First-principles data

TiO2-II (Pbcn) by DFT-PBEsol → average volume per atom 10.1 Å3/atom [experiment: TiO2 (P42/mnm): volume 10.39 Å³/atom (300 K, diffraction)]
SnZrBa2O6 (P4/mmm, tetragonal), under biaxial strain of +2.4% in the (001) plane by DFT (LDA) → average volume per atom 14.4 Å3/atom